Simulation summary

YScInN3 (C2) | HSE06 | computed largest spacing between adjacent energy levels near the Fermi level 2.616 eV | computed occupied-unoccupied gap 2.616 eV
YGaAl6N8 (P-42m), neutral Ga-on-Al antisite (site 1 of 3), 32-atom cell | B1WC | computed largest spacing between adjacent energy levels near the Fermi level 3.902 eV | computed occupied-unoccupied gap 3.902 eV
Hf9SeS17 (R3m) | SCAN+rVV10 | computed largest spacing between adjacent energy levels near the Fermi level 1.383 eV | computed occupied-unoccupied gap 1.383 eV
Ag2LiRbBr4 (I222), Zn_Ag defect, 1 of 8 replaced | r²SCAN+D3(BJ)-ATM | computed largest spacing between adjacent energy levels near the Fermi level 1.224 eV | computed occupied-unoccupied gap 0.358 eV
ZnSnSi2O7 (C2/c), Al substituting for Zn, 1 in 4 | HSE06 | computed largest spacing between adjacent energy levels near the Fermi level 2.685 eV | computed occupied-unoccupied gap 1.229 eV | net magnetic moment of the simulation cell (spin only) 1 μ_B | largest local magnetic moment (spin contribution) 0.225 μ_B
magnesium telluride (MgTe) (P42/mnm), V_Te (q = 0) defect, periodic cell with 32 atoms | HSE06 | computed largest spacing between adjacent energy levels near the Fermi level 2.205 eV | computed occupied-unoccupied gap 2.205 eV; vs measured: undoped MgTe (phase not stated): band gap = 3.49 eV
CuSeO4 (P-1) | HSE06 | computed largest spacing between adjacent energy levels near the Fermi level 3.769 eV | computed occupied-unoccupied gap 3.769 eV | largest local magnetic moment (spin contribution) 0.782 μ_B; vs measured: CuSeO4 (Pnma): ordered moment = 0.9 μB (for Cu, 7.2 K)
Mo2S2SeTe (R3m), Mo_S (q = 0) defect (site 2 of 2), periodic cell with 24 atoms | HSE06 | computed largest spacing between adjacent energy levels near the Fermi level 0.599 eV | computed occupied-unoccupied gap 0.000 eV
K3InCl6 (R-3) | HSE06 | computed largest spacing between adjacent energy levels near the Fermi level 5.276 eV | computed occupied-unoccupied gap 5.276 eV
Rb2SrCdAs2 (P-4m2), neutral Rb vacancy, 24-atom cell | PBEsol | computed largest spacing between adjacent energy levels near the Fermi level 0.546 eV | computed occupied-unoccupied gap 0.000 eV
Zn3Cd3STe5 (P1), V_Cd (q = 0) defect (site 1 of 3), periodic cell with 24 atoms | PBEsol | computed largest spacing between adjacent energy levels near the Fermi level 0.743 eV | computed occupied-unoccupied gap 0.000 eV
double perovskite NiMoBa2O6 | HSE06 (remark: not the ground state) | computed largest spacing between adjacent energy levels near the Fermi level 3.303 eV | computed occupied-unoccupied gap 3.303 eV | largest local magnetic moment (spin contribution) 1.772 μ_B; vs measured: ordered moment = 2.04 μB (for Ni, by neutron diffraction, on a powder)